{"compound": "WMo3O12", "space_group": "Pm", "system": "-2.4% biaxial strain in the (001) plane", "method": "rVV10", "a [Å]": 3.813, "lattice constant b [Å]": 3.641, "c [Å]": 14.74, "density [g/cc]": 5.385, "mean distance to the closest neighbouring atom [Å]": 1.779, "shortest center-to-vertex distance in the W coordination polyhedron [Å]": 1.709}
{"compound": "TiSn₄S₁₀", "space_group": "P3̄m1", "method": "MACE-MPA-0+D3(BJ) (machine-learned potential)", "elastic stiffness constant C44 [GPa]": 13.22, "Poisson's ratio from the Hill-averaged bulk and shear moduli": 0.254}
{"compound": "Ta₂W₂Se₇Te", "space_group": "P1", "method": "r²SCAN+D3(BJ)", "remark": "doubtful: the cells may differ in a second way, such as a distortion that only some of them made, so their differences needn't come from the stated change", "a [Å]": 3.404, "lattice constant b [Å]": 5.905, "c [Å]": 13.54, "mean distance to the closest neighbouring atom [Å]": 2.568, "shortest center-to-vertex distance in the Se coordination polyhedron [Å]": 2.544, "maximum distance from Se to its first-shell neighbors [Å]": 2.598}
{"compound": "Pt4SiGe3", "space_group": "Pm", "method": "GGA-PBEsol", "a [Å]": 5.709, "lattice constant b [Å]": 3.670, "c [Å]": 6.058, "density [g/cc]": 13.43, "mean distance to the closest neighbouring atom [Å]": 2.465, "β angle of the conventional unit cell [deg]": 90.17}
{"compound": "BaPbZr₂O₆", "space_group": "P4/mmm", "method": "mBJ", "calculated energy gap [eV]": 4.32}
{"compound": "tellurium-I", "system": "+3% biaxial strain in (0001), no Poisson relaxation", "method": "PBE+D3(BJ)", "mean distance to the closest neighbouring atom [Å]": 2.924, "shortest center-to-vertex distance in the Te coordination polyhedron [Å]": 2.924, "maximum distance from Te to its first-shell neighbors [Å]": 2.924}
{"compound": "Ir₂CoNi₅Si₈", "space_group": "Pm", "system": "under an applied pressure of 3 GPa", "method": "GFN1-xTB (tight binding)", "remark": "doubtful: it relaxed to a cell whose proportions differ from the given one's by over 8%", "V/N [Å³/atom]": 13.7}
{"compound": "Ga6AlN2As5", "space_group": "Cm", "method": "GGA-PBE", "enthalpy of formation [eV/atom]": -0.24}
{"compound": "AlVGe₂", "space_group": "R3m", "system": "under an applied pressure of 10 GPa", "method": "GGA-PBEsol", "avg. Fermi velocity v_F [10⁵ m/s]": 2.430}
{"compound": "zirconium nitride chloride", "system": "two-dimensional (2D) nanosheet, uniaxially strained in-plane by +1.5%, normal to a shortest lattice vector", "method": "GGA-PBEsol", "VBM depth below vacuum [eV]": 6.68}
{"compound": "Ta₆MnCoC₈", "space_group": "C2/m", "system": "+2% biaxial strain in (100), no Poisson relaxation", "method": "GGA-PBEsol", "calculated energy gap [eV]": 0.00}
{"compound": "CaZn2P2", "space_group": "P-3m1", "system": "+3% biaxial strain in the (10-10) plane", "method": "GGA-PBEsol", "V/N [Å³/atom]": 19.4, "experiment": "unstrained CaZn2P2 (P-3m1): volume = 19.31 Å³/atom (diffraction)"}
{"compound": "NaLi₂F₃", "space_group": "P2/m", "system": "biaxial ε_∥ = +1%, (010) plane", "method": "GGA-PBEsol", "a [Å]": 5.270, "lattice constant b [Å]": 2.981, "c [Å]": 7.453, "density [g/cc]": 2.663, "mean distance to the closest neighbouring atom [Å]": 2.098, "shortest center-to-vertex distance in the Na coordination polyhedron [Å]": 2.170}
{"compound": "rocksalt zirconium nitride", "space_group": "Fm3̄m", "method": "revTPSS", "V/N [Å³/atom]": 12.0, "experiment": "volume = 11.99 Å³/atom (diffraction)"}
{"compound": "Sr₂NbTiO₆", "space_group": "P4/mmm", "method": "MACE-MPA-0 (machine-learned potential)", "enthalpy of formation [eV/atom]": -3.11}
{"compound": "zirconium diarsenide", "space_group": "Pnma", "method": "r²SCAN", "V/N [Å³/atom]": 19.2, "experiment": "volume = 18.87 Å³/atom (diffraction)"}
{"compound": "LiAgGa₂", "space_group": "Fm3̄m", "method": "GGA-PBE", "V/N [Å³/atom]": 16.7}
{"compound": "MgGePSb", "space_group": "R3m", "method": "PET-OMAD-S (machine-learned potential)", "remark": "without LO-TO splitting", "highest Γ-point phonon frequency [cm^-1]": 347}
{"compound": "GeCdZn2O4", "space_group": "Pm", "method": "optB88-vdW", "enthalpy of formation [eV/atom]": -1.52}
{"compound": "PbCaZrHfO6", "space_group": "F-43m", "method": "GGA-PBEsol", "enthalpy of formation [eV/atom]": -2.93}
{"compound": "Hf₃ZrS₈", "space_group": "P3̄m1", "system": "keeping the Hf₃TiS₈ lattice", "method": "rVV10", "remark": "without LO-TO splitting", "highest Γ-point phonon frequency [cm^-1]": 347}
{"compound": "Ta₂NbCN₂", "space_group": "Pm", "method": "r²SCAN", "density of electronic states g(E) within roughly 0.2 eV on either side of the Fermi level [states/eV per atom]": 0.208}
{"compound": "PtIn2", "space_group": "Fm-3m", "method": "RPBE", "remark": "without LO-TO splitting", "highest Γ-point phonon frequency [cm^-1]": 126}
{"compound": "YGa₃", "space_group": "Pm3̄m", "method": "GGA-PBEsol", "V/N [Å³/atom]": 18.7}
{"compound": "zinc-blende GaP", "space_group": "F-43m", "method": "GGA-PBE", "enthalpy of formation [eV/atom]": -0.42, "experiment": "formation enthalpy = -24.8 kcal/mol (sphalerite, 298 K, from cell with red phosphorus, emf)"}
{"compound": "Ga2AlPAs2", "space_group": "Pm", "system": "-1% biaxial strain in the (001) plane", "method": "GGA-PBE", "calculated energy gap [eV]": 1.13}
{"compound": "Mn2SiTeO7", "space_group": "Cm", "method": "GGA-PBEsol", "net magnetization [μB/atom]": 0.73}
{"compound": "RbBiO₃", "space_group": "Pm3̄m", "system": "uniaxial [110] strain of -1.6%", "method": "GGA-PBEsol", "density [g/cc]": 7.395, "mean distance to the closest neighbouring atom [Å]": 2.294, "shortest center-to-vertex distance in the Bi coordination polyhedron [Å]": 2.122, "maximum distance from Bi to its first-shell neighbors [Å]": 2.135, "average lateral strain [%]": 0.401}
{"compound": "TiCu", "space_group": "P6̄m2", "method": "PET-OMat-S (machine-learned potential)", "remark": "without LO-TO splitting", "highest Γ-point phonon frequency [cm^-1]": 247}
{"compound": "CuTeMoO6", "system": "sheet", "method": "GGA-PBEsol", "average electron effective mass [m_e]": 3.08}
{"compound": "Zn3PSb", "space_group": "Pmm2", "method": "PBEsol+D3(BJ)", "density of electronic states g(E) within roughly 0.2 eV on either side of the Fermi level [states/eV per atom]": 0.177}
{"compound": "In₂GaAsSb₂", "space_group": "Imm2", "system": "biaxial ε_∥ = +2.4%, (010) plane", "method": "PET-OMat-S (machine-learned potential)", "lowest Γ-point phonon frequency excluding acoustic modes (imaginary reported as negative) [cm^-1]": 43.82}